Compound & Space group & measured & Functional & Result \\
\hline
ordered Sn$_{0.25}$Ge$_{0.25}$Si$_{0.5}$O$_2$ & P3m1 & - & revTPSS & electron effective mass 0.58 m_e \\
Cu2SnS3 & Cc & volume 20.06 Å³/atom (293 K, diffraction) & DFT-r2SCAN & volume 20.0 Å³/atom \\